Simulation summary

## AlAsIn$_2$P$_2$ (space group P3m1)
r2SCAN results
volume: 25 Å³/atom

## GaInP$_2$ (space group P3m1), (0001)-plane biaxial strain: +1.2%
HSE06@PBE results
calculated band gap: 1.3 eV
experiment: unstrained In0.5Ga0.5P (alloy): band gap 1.99 eV (13 K, direct)

## AlCu$_2$Rh (space group P4/mmm)
PBE results
density of states within about 0.2 eV of the Fermi level: 0.256 states/eV per atom
mean Fermi velocity: 6.373 10⁵ m/s

## alpha-Ti, at a pressure of 16 GPa
PBEsol results
calculated band gap: 0.0 eV
experiment: Ti (P63/mmc) at ambient pressure: band gap 0 eV (a metal, no gap)

## As$_2$TaW (space group Pmm2), [001] axis strained uniaxially by -1.5%
PBEsol results
volume: 16 Å³/atom

## O$_5$SnW (space group Pmn2$_1$), -3% biaxial strain in (001), no Poisson relaxation
vdW-DF2 results
electron effective mass: 0.50 m_e

## Al$_2$InO$_6$Sc (space group P-3m1)
revPBE results
electron effective mass: 0.45 m_e

## GaInSb$_2$ (space group P3m1)
PBE results
remark: doubtful: it includes the strain energy of another functional's geometry
formation energy: -0.1 eV/atom

## InP, (001)-plane biaxial strain: +2%
LDA results
energy relative to the unstrained cell: 5.572 meV/atom
mean in-plane stress, positive in tension: 1.736 GPa

## PdPtSi$_2$Ti$_2$ (space group Pmn2$_1$), [001] axis strained uniaxially by +1.2%
PBE results
energy relative to the unstrained cell: 1.644 meV/atom
uniaxial stress, positive in tension: 2.985 GPa

## Ga$_3$InSe$_4$ (space group P3m1)
PET-OMat-S+D3(BJ) (machine-learned potential) results
elastic constant C44: 9.93 GPa
Poisson's ratio (Hill average): 0.251

## Hf3S4Se2 (space group P-3m1), +2.25% shear strain between [0001] and [1-100]
HSEsol results
calculated band gap: 0.7 eV

## Ge$_4$Ni$_3$Pt (space group P4/mmm), at a pressure of 15 GPa
PBEsol results
lattice constant a: 2.868 Å
lattice constant c: 11.96 Å
density: 11.17 g/cm³
mean distance to the nearest neighbour: 2.496 Å
shortest distance from Ge to its first shell of neighbours: 2.463 Å
longest distance from Ge to its first shell of neighbours: 3.420 Å

## Mo$_2$SSe$_2$Te (space group P3m1), (0001)-plane biaxial strain: -1.6%
PBE0@PBE results
calculated smallest direct gap: 2.252 eV

## AlC$_2$Cr$_4$Sn (space group P-6m2), (0001)-plane biaxial strain: -1.2%
PBE+D2 results
magnetic moment: 0.1 μB/atom

## Ag$_2$BaPb (space group R-3m)
PBEsol results
calculated band gap: 0.0 eV